DFT results

A (111) thin film of ZrIr3 (~9 Å thick) was studied in DFT (PBE), where its work function equals 4.7 eV.
Within rVV10, rhombohedral ordered In3Te3.5Se0.5 [R3m] (distant pair) is found to have a defect pairing energy (negative when pairing is favourable) of -0.019 eV.
The (0001) surface of alpha-Ga2O3 [R-3c] (9.0 Å film) was studied in DFT (PBE), where its valence band maximum below the vacuum level equals 7.0 eV.
Within SevenNet-l3i5 (machine-learned potential), the (110) surface of B2 PtAl [Pm-3m] (10.9 Å film) is found to have a γ_surf of 0.8 J/m^2.
A neutral Zr vacancy (site 1 of 2) in HfZr4N5 [C2/m] (30-atom cell, from the pure elements) was studied in DFT (r2SCAN) (remark: doubtful: it includes the strain energy of another functional's geometry), where its formation energy equals 2.3 eV.
Within PET-OMAD-S+D3(BJ) (machine-learned potential), rhombohedral AlB3SbAs3 [R3m] is found to have a G_H of 65.12 GPa, a modulus of elasticity (Hill average) of 161.6 GPa, a maximum zone-centre vibrational frequency of the computational cell of 664.6 1/cm and a formation energy referenced to the P-43m phases of AlB3Sb4 and AlB3As4 of 32.18 meV per atom.
The (11-20) surface of LaYO3 [P3m1] (3.8 Å film) was studied in DFT (PBEsol), where its γ_surf equals 1.0 J/m^2.
As measured, WO3 (P21/c) has an electron affinity of 6.4 eV. Within DFT (PBE), the (100) surface of tetragonal WO3 [P4/ncc] (10.7 Å film) is found to have an electron affinity (EA) of 7.2 eV.
The (11-20) surface of Al2NP [P3m1] (5.2 Å film) was studied in hybrid DFT (HSE06), where its electron affinity (EA) equals 3.6 eV.
Within DFT (PBEsol), Nb_{Ta} in rhombohedral ScTaC2 [R-3m] (on 1 of 7 sublattice sites) is found to have an electronic density of states near the Fermi level (within about 0.4 eV) of 0.163 states/eV per atom.
Experiment gives WSSe (P3m1) an optical gap of 1.9 eV (film, 1 layer, 0 K, photoluminescence). Within HSE06@PBE, monoclinic WSSe [Cm] is found to have a theoretical band gap of 1.3 eV.
Within DFT (PBE), orthorhombic Ag2Co2AlGaO6 [Pmm2] (remark: not the ground state) is found to have a mass density of 6.232 g/cm^3, an average nearest-neighbor distance of 2.002 Å, an a of 3.352 Å, a b-axis length of 3.846 Å, a c lattice constant of 10.88 Å and an average bond length from Ga to its 5 closest atoms of 1.942 Å.